Calculations on orthorhombic VO2 (vanadium dioxide) (space group Pmc2_1, orthorhombic) (+4.5% (001) biaxial strain, out-of-plane dimension fixed) with DFT (PBE) (remark: not the ground state) yield a magnetic moment of 0.00 Bohr magnetons per atom.

Calculations on cubic TiCu2Ni (space group F-43m, cubic) (at the lattice parameters of AgCu2Ti) with DFT (PBEsol) yield a magnetic moment of 0.00 Bohr magnetons per atom.

Calculations on hexagonal RuMnAs (space group P-62m, hexagonal) (+3% (0001) biaxial strain, out-of-plane dimension fixed) with LAK yield a magnetic moment of 1.50 Bohr magnetons per atom. In the lab, unstrained RuMnAs (P-62m) shows a net moment of 1.32 μB/atom (from the saturation magnetisation).

Calculations on trigonal Ge2VBiS5 (space group P3m1, trigonal) (at a pressure of 3 GPa) with DFT-LDA yield a magnetic moment of 0.22 Bohr magnetons per atom.

Calculations on TiAlSb2 (space group P-4m2) with DFT (PBE) yield a magnetic moment of 0.24 Bohr magnetons per atom.

Calculations on hexagonal Sn2Au3Co3 (space group P-6m2, hexagonal) with MS2 yield a magnetic moment of 0.65 Bohr magnetons per atom.

With PBEsol+U, we obtain for MnNiCl4 (space group Cmmm) (+1.5% shear strain between [001] and [010]) a magnetic moment of 0.50 Bohr magnetons per atom.

With DFT (PBE), we obtain for tetragonal CoRuBi2O6 (space group P4/mmm, tetragonal) a magnetic moment of 0.32 Bohr magnetons per atom.

Calculations on trigonal V2SeTe3 (space group P3m1, trigonal) with DFT-LDA yield a magnetic moment of 0.16 Bohr magnetons per atom.

Calculations on Cu2CdSnO4 (space group P-3m1) (+1.5% biaxial strain in the (0001) plane) with hybrid DFT (HSE06) yield a magnetic moment of 0.07 Bohr magnetons per atom.

Calculations on Pb2FeTaO6 (space group Fm-3m) (spins ferromagnetic) with vdW-DF yield a magnetic moment of 0.50 Bohr magnetons per atom.

With DFT (PBE), we obtain for Ni6MnO8 (space group R-3m) (remark: doubtful) a magnetic moment of 0.20 Bohr magnetons per atom.

Calculations on orthorhombic Mn4Mg3O7 (space group Immm, orthorhombic) (-3.6% (100) biaxial strain, out-of-plane dimension fixed) with revTPSS yield a magnetic moment of 1.34 Bohr magnetons per atom.

Calculations on hexagonal ReV3S4Se4 (space group P-6m2, hexagonal) with DFT (PBE) yield a magnetic moment of 0.19 Bohr magnetons per atom.

Calculations on CoCr2O4 (space group F-43m) (-1.5% biaxial strain in the (111) plane) with DFT (r2SCAN) yield a magnetic moment of 0.86 Bohr magnetons per atom. In experiments on unstrained CoCr2O4 (phase not stated), the saturation moment per atom is 0.0257 μB (4.2 K, measured at 10 kOe).

Calculations on tetragonal Mn3NiN (manganese nickel nitride) (space group P4/mmm, tetragonal) with DFT (r2SCAN) yield a magnetic moment of 1.94 Bohr magnetons per atom.

Calculations on goethite (HFeO2) (space group Pnma) with DFT-LDA yield a magnetic moment of 0.00 Bohr magnetons per atom.

With RPBE, we obtain for cubic ZrCu (space group Pm-3m, cubic) (remark: doubtful) a magnetic moment of 0.00 Bohr magnetons per atom.

With DFT (r2SCAN), we obtain for orthorhombic Mn2Co3Fe3 (space group Pmmm, orthorhombic) (at the lattice parameters of Fe3Co3Pt2) a magnetic moment of 2.63 Bohr magnetons per atom.

With DFT-LDA, we obtain for a sheet of CuMnSSe (remark: not the ground state) a magnetic moment of 1.00 Bohr magnetons per atom.

With DFT (PBE), we obtain for trigonal Mn2CaPAs (space group P3m1, trigonal) (at a pressure of 2 GPa) a magnetic moment of 0.00 Bohr magnetons per atom.

With DFT (PBEsol), we obtain for tetragonal Ni2PtPd (space group P4mm, tetragonal) a magnetic moment of 0.49 Bohr magnetons per atom.

With DFT (PBE), we obtain for HfCo2 (space group Fd-3m) (remark: doubtful) a magnetic moment of 0.19 Bohr magnetons per atom.

Calculations on rhombohedral Co8WNb2Ta (space group R3m, rhombohedral) (alternating spin-up and spin-down (11-20) planes) with DFT (PBE) yield a magnetic moment of 0.00 Bohr magnetons per atom.

With DFT (PBE), we obtain for cubic NiVSi (space group F-43m, cubic) (+2.25% shear, axes [001] and [110]) a magnetic moment of 0.31 Bohr magnetons per atom.

With revTPSS, we obtain for MnBi (space group P63/mmc) (-2.25% biaxial strain in the (11-20) plane, other dimensions held) a magnetic moment of 1.64 Bohr magnetons per atom. In experiments on MnBi (P63/mmc), the net moment is 2.05 μB/atom (at 5 K, by magnetometry, on a single crystal).

With DFT-LDA, we obtain for VSn2S6 (space group P-3m1) (+3% uniaxial strain along [0001], other dimensions held) a magnetic moment of 0.11 Bohr magnetons per atom.

With hybrid DFT (HSE06), we obtain for cubic VNaKF6 (space group F-43m, cubic) a magnetic moment of 0.11 Bohr magnetons per atom.

Calculations on TiNbO4 (space group P-4m2) (at 1.5 GPa) with optB88-vdW yield a magnetic moment of 0.15 Bohr magnetons per atom.

With DFT (PBE), we obtain for Mn3Ag2Cu (space group P3m1) (remark: doubtful) a magnetic moment of 1.30 Bohr magnetons per atom.

With DFT (PBE), we obtain for rhombohedral AlFeLa2O6 (space group R-3, rhombohedral) (+1.6% (0001) biaxial strain, out-of-plane dimension fixed) a magnetic moment of 0.50 Bohr magnetons per atom.

With DFT (PBEsol), we obtain for L12 NiFe3 (space group Pm-3m, cubic) (uniaxial [001] strain of -1%) a magnetic moment of 1.50 Bohr magnetons per atom.